Calculated properties

According to rVV10, monoclinic V₂ReS₆ (space group Cm) has a bulk modulus K of 56 GPa.

According to PET-MAD-S 1.6 (machine-learned potential), rhombohedral RbTaBr₆ (space group R3̄m) has a bulk modulus K of 12 GPa.

According to rev-vdW-DF2, rhombohedral PbSrAsBr (space group R3m) has a bulk modulus K of 27 GPa.

According to DFT (PBEsol), FeB-type TiB has a bulk modulus K of 219 GPa.

At the HSEsol level, cubic Sc₃Al (space group Pm3̄m) (lattice fixed to that of Sc₃Sn) shows a bulk modulus K of 59 GPa.

At the DFT (PBEsol) level, tetragonal Mn₂Ti₂CSi₂ (space group I4/mmm) (lattice fixed to that of Mn₂Zr₂CSi₂) shows a bulk modulus K of 116 GPa.

At the DFT (r2SCAN) level, hexagonal VCu₃ (space group P6₃/mmc) (lattice fixed to that of VPd₃) shows a bulk modulus K of 61 GPa.

At the DFT (r2SCAN) level, tetragonal Sc₃HfCd₄ (space group P4/mmm) (lattice fixed to that of Sc₃HfZn₄) shows a bulk modulus K of 159 GPa.

At the DFT (PBEsol) level, La2AgHg (space group Fm-3m) shows a bulk modulus K of 58 GPa.

At the PET-OMat-S (machine-learned potential) level, RhCo3Ag3Cu (space group P-4m2) shows a bulk modulus K of 142 GPa.

According to Stillinger-Weber (force field), Cd2Zn2SSe3 (space group P3m1) has a bulk modulus K of 64 GPa.

At the SevenNet-0 (machine-learned potential) level, cubic CoMn₇ (space group Fm3̄m) (remark: not the ground state) shows a bulk modulus K of 261 GPa.

According to PET-OMAD-S (machine-learned potential), monoclinic Cd₂Sn₂HgTe₅ (space group Cm) has a bulk modulus K of 51 GPa.

In the lab, Os2B3 (P63/mmc) shows a bulk modulus of 396 GPa (equation of state). According to hybrid DFT (HSE06), hexagonal Os₂B₃ (space group P6₃/mmc) has a bulk modulus K of 371 GPa.

According to PET-OMat-S (machine-learned potential), tetragonal Fe₄MnRuPt₄Ni₂ (space group P4mm) has a bulk modulus K of 167 GPa.

At the DFT (r2SCAN) level, monoclinic Sr₂TiIrO₆ (space group C2/m) (lattice fixed to that of Sr₂HfIrO₆) shows a bulk modulus K of 139 GPa.

At the DFT (PBEsol) level, cubic Ca₂ZnSn (space group Fm3̄m) shows a bulk modulus K of 40 GPa.

According to DFT (r2SCAN), tetragonal Ru₂PtNiAl₄ (space group P4mm) (lattice fixed to that of Ru₂CoNiAl₄) has a bulk modulus K of 257 GPa.

Measurements on Bi2Te3 (R-3m) find a bulk modulus of 37.4 GPa (at room temperature). At the vdW-DF2 level, Bi2Te3 (space group C2/m) shows a bulk modulus K of 21 GPa.

According to DFT (PBEsol), Li4RhAg3 (space group R-3m) has a bulk modulus K of 64 GPa.

According to PET-OMat-S (machine-learned potential), hexagonal BaRh₃Ni₂ (space group P6/mmm) has a bulk modulus K of 122 GPa.

According to hybrid DFT (HSE06), Ti2NiAl3 (space group R-3m) has a bulk modulus K of 139 GPa.

In experiments on YS (Fm-3m), the bulk modulus is 93 GPa (powder, high-pressure energy-dispersive XRD). At the PET-OMat-S (machine-learned potential) level, cubic YS (space group Fm3̄m) (lattice fixed to that of LaS) shows a bulk modulus K of 40 GPa.

According to hybrid DFT (HSE06), trigonal MoReGaC (space group P3̄m1) has a bulk modulus K of 203 GPa.